Formula	Space group	System	Theory	Remark	Result	lab value
beta-CuCNS	R3m	-	HSE06	-	V/N 18.1 Å^3/atom	CuCNS (Pbca): volume = 16.53 Å³/atom (diffraction)
tetragonal Cd2GeSiAs4	No. 82	-	SOGGA	doubtful: the gap is so narrow that the bands may be inverted	direction-averaged hole mass mh (harmonic mean) 0.053 m_0	-
trigonal magnesium thallium bismuth chloride (MgTlBiCl6)	No. 149	-	PBEsol	-	stiffness matrix element C13 13.70 GPa; stiffness matrix element C33 16.13 GPa; stiffness matrix element C44 7.92 GPa; Poisson's ratio from the Hill-averaged bulk and shear moduli 0.339; longitudinal acoustic velocity (polycrystalline average) 2.620 km/s; transverse sound velocity vt of the polycrystalline aggregate 1.292 km/s	-
ScPd5S	P4/mmm	-	HSE03+SOC	doubtful: the average over energy may be far from the value at the Fermi level itself, and can even change the other way	electronic DOS in a window of about ±0.2 eV centered on the Fermi energy 0.385 states/eV per atom	-
rhombohedral Ga4SSe3Te2	No. 160	-	rVV10	-	V/N 24.2 Å^3/atom	-
rhombohedral Al2Ga5P4As3	No. 160	-	PET-OMAD-S (machine-learned potential)	-	modulus of rigidity (Hill average) 40.93 GPa; Young's modulus (Voigt–Reuss–Hill average) 103.5 GPa; stiffness matrix element C11 136.6 GPa; stiffness matrix element C12 46.53 GPa; stiffness matrix element C13 36.73 GPa; stiffness matrix element C33 145.7 GPa	-
NdIr2	Fd-3m	-	PBEsol+SOC	-	net spin moment 0.98 μB per atom	saturation moment per atom = 0.533 μB (MgCu2 type, 0 K)
tetragonal SnSiGe2	No. 115	-	HSEsol	-	computed Eg^dir 0.658 eV	-
trigonal Cd2PbSrO2S2	No. 156	constrained to the SrPbZn2O2S2 lattice	rVV10	-	softest optical mode frequency at q = 0 (negative if unstable) 30.11 1/cm	-
mohite (dicopper tin trisulfide)	-	+1% strain applied along the [001] axis	MACE-MPA-0+D3(BJ) (machine-learned potential)	without LO-TO splitting	highest optical phonon frequency at Γ 348 1/cm	-
cubic dicobalt silicide	No. 225	(001) plane strained biaxially by +2%	r2SCAN	-	V/N 12.1 Å^3/atom	unstrained Co2Si (Pnma): volume = 10.89 Å³/atom (diffraction)
hexagonal scandium nitride (Sc2N)	No. 186	(11-20) plane strained biaxially by +3.6%	HSE06	without LO-TO splitting	highest optical phonon frequency at Γ 453 1/cm	-